{"compound": "Co", "space_group": "Fm-3m", "method": "DFT (PBE)", "c12 [GPa]": 169.9, "c44 [GPa]": 144.1, "maximum local spin moment [μ_B]": 1.739, "VRH Poisson's ratio": 0.290, "polycrystalline longitudinal elastic wave velocity vl [km/s]": 6.244, "S-wave velocity of the polycrystalline material [km/s]": 3.394, "experiment": "C12 = 160 GPa (298 K), C44 = 92 GPa (298 K), Poisson's ratio = 0.337 (β (fcc), 298 K); Co (P63/mmc): longitudinal speed of sound = 5.73 km/s (polycrystal), transverse speed of sound = 3.1 km/s (293 K); Co (cubic close-packed (fcc), nanocrystalline, Fm-3m): ordered moment = 1.8 μB (film, 21.6 nm, for Co, 300 K, SQUID magnetometry)"}
{"compound": "α-Fe", "method": "DFT (r2SCAN)", "c12 [GPa]": 153.1, "c44 [GPa]": 103.0, "maximum local spin moment [μ_B]": 2.787, "experiment": "C12 = 141 GPa (α, single crystal), C44 = 121.9 GPa (extrapolated to 0 K, ultrasonic), ordered moment = 2.2 μB (bcc, for Fe, 0 K, neutron diffraction)"}
{"compound": "fcc Ni", "method": "DFT (PBE)", "c12 [GPa]": 158.1, "c44 [GPa]": 129.5, "maximum local spin moment [μ_B]": 0.628, "VRH Poisson's ratio": 0.294, "polycrystalline longitudinal elastic wave velocity vl [km/s]": 5.990, "S-wave velocity of the polycrystalline material [km/s]": 3.233, "experiment": "C12 = 150 GPa (rounded values), C44 = 124.7 GPa (cubic, single crystal, 298 K), ordered moment = 0.62 μB (for Ni, neutron scattering), Poisson's ratio = 0.31 (polycrystal, 295 K), longitudinal speed of sound = 5480 m/s, transverse speed of sound = 3 km/s (298 K)"}